Crystal, Symmetry, Case, Functional, Remark, Result, experiment
hexagonal Ga2Ti6C, "P-62m, #189", "neutral C-on-Ga antisite defect (C(Ga)), 27-atom cell", PBEsol, -, density of states within about 0.4 eV of the Fermi level 0.947 states/eV per atom, -
MgAg5Bi2Se8, I-4m2, far pair, r²SCAN, -, density of states within about 0.4 eV of the Fermi level 0.502 states/eV per atom; interaction energy of the pair (negative for attraction) -0.023 eV, -
BaMg5Ga2, Immm, "neutral Ba vacancy, 32-atom cell", vdW-DF-cx, -, density of states within about 0.4 eV of the Fermi level 0.431 states/eV per atom, -
tetragonal ZnHf2, "I4/mmm, #139", -, OFR2, doubtful: it includes the strain energy of another functional's geometry, energy of formation -0.18 eV/atom, -
trigonal Cd3Mg3S2Se4, "P3m1, #156", "neutral Se interstitial (Se(i)), 36-atom cell, from the pure elements", PBEsol, -, defect formation energy 1.36 eV, -
tetragonal NiNbGe, "I4/mmm, #139", "(001) face, 12.9 Å film", PBEsol, -, work function 3.51 eV, -
perovskite FeYO3, -, "(100) face, 11.1 Å film", r²SCAN, -, density of states within about 0.2 eV of the Fermi level 0.252 states/eV per atom; spin polarisation near the Fermi level -28.22 %; largest spin moment on one atom 3.633 μB, -
hexagonal GaSc4C2Sb, "P-6m2, #187", "(11-20) face, 5.0 Å film", PBEsol, -, density of states within about 0.2 eV of the Fermi level 0.418 states/eV per atom, -
TiNb2Si2, P4/mbm, -, HSEsol, -, density of states within about 0.4 eV of the Fermi level 0.234 states/eV per atom, -
InSb3S2Te4, P1, -, rVV10, -, lowest optical phonon at the zone centre (negative if imaginary) 30.51 cm⁻¹, -
triclinic ordered AlP0.5As0.5, "P1, #1", "neutral H interstitial (H(i)), 32-atom cell", r²SCAN, "doubtful: the moment doesn't fit the electron count, so bands are partly filled on this k-mesh", net spin moment of the cell 0.785 μB; largest spin moment on one atom 0.179 μB, -
hexagonal CaSr3Ba3, "P6_3/m, #176", -, MS-B86bl, -, density of states within about 0.4 eV of the Fermi level 1.524 states/eV per atom, -
tetragonal Al5Ir, "I4/mcm, #140", "neutral missing Ir atom (v(Ir)), 48-atom cell, Al-rich", PBEsol, -, defect formation energy 1.39 eV, -
tetragonal PdSc3O, "I4/mcm, #140", -, SevenNet-l3i5 (machine-learned potential), -, volume 16.7 Å³/atom, -
monoclinic Pt2Sn2S7Te, "Cm, #8", "neutral missing S atom (v(S)) (site 3 of 5), 24-atom cell, from the pure elements", r²SCAN, -, defect formation energy 1.79 eV, -
tetragonal InCa4Sb, "P4/mmm, #123", "neutral Sb-on-Ca antisite defect (Sb(Ca)), 24-atom cell", PBEsol, -, density of states within about 0.4 eV of the Fermi level 0.474 states/eV per atom, -
In5GaTeSe5, -, "neutral In vacancy (site 3 of 5) in a sheet, 36-atom cell", PBEsol, doubtful, work function 5.47 eV, -
cubic spinel Rh2CuO4, -, "neutral missing Rh atom (v(Rh)), 28-atom cell, from the pure elements", r2SCAN+D3(BJ), -, defect formation energy 1.94 eV, -
rhombohedral CoPtO2, "R-3m, #166", "Ta on the Pt site (Ta(Pt)), 1 in 7", PBEsol, -, density of states within about 0.4 eV of the Fermi level 0.437 states/eV per atom, -
rhombohedral Sc4Sr3O9, "R3, #146", "Cd on the Sc site (Cd(Sc)) (site 2 of 4), 1 in 8", HSE06, -, computed widest gap near the Fermi level 4.087 eV; net spin moment of the cell 1 μB; largest spin moment on one atom 0.164 μB, -
hexagonal NbTa3C2N2, "P-6m2, #187", "neutral Ta-on-Nb antisite defect (Ta(Nb)), 32-atom cell, from the pure elements", r²SCAN, -, defect formation energy -0.08 eV, -
scheelite-type VScO4, "I4_1/a, #88", "(001) face, 13.2 Å film", r2SCAN+D3(BJ)-ATM, -, surface energy 0.86 J/m2, -
tetragonal CuAg2Mg, "I4/mmm, #139", "(100) face, 6.0 Å film", HSE06, doubtful: it includes the strain energy of another functional's geometry, surface energy 0.99 J/m2, -
tetragonal LiBr, "P4_2/mnm, #136", "S on the Br site (S(Br)), 1 in 16", BEEF-vdW, -, net spin moment of the cell 0.999 μB; largest spin moment on one atom 0.509 μB, -
monoclinic Bi3In2Ca2, "C2/m, #12", -, EV93, -, density of states within about 0.2 eV of the Fermi level 0.237 states/eV per atom, -
tetragonal GaIr2CaSi, "P4/nmm, #129", -, PBEsol, -, energy of formation -0.81 eV/atom, -
V5GaGe2, C2/c, "neutral V vacancy (6-fold site), 32-atom cell, from the pure elements", PBEsol, -, defect formation energy 2.47 eV, -
trigonal NiSiP2, "P3m1, #156", "Ge on the Si site (Ge(Si)), 1 in 9", PBEsol, -, density of states within about 0.4 eV of the Fermi level 0.365 states/eV per atom, -
rhombohedral MoNbTi2C4, "R-3m, #166", "(11-20) face, 7.7 Å film", HISS, -, computed band gap 0.00 eV, -
Ga2TeSe, P63mc, under +0.8% of biaxial strain in the (0001) plane, LDA, -, computed widest gap near the Fermi level 0.225 eV; computed gap between filled and empty levels 0.225 eV, "GaTe0.5Se0.5 (alloy, monoclinic, C2/m): band gap 1.8 eV (nanostructure, photoluminescence)"
orthorhombic Sn3Zn4AuSr2, "C222, #21", "Ag on the Zn site (Ag(Zn)) (site 2 of 3), 1 in 12", r2SCAN+rVV10, -, substitution energy 0.05 eV, -
triclinic CuLi5Sb2S8, "P1, #1", -, r²SCAN, doubtful, hole mass (harmonic mean over directions) 1.409 m_e, -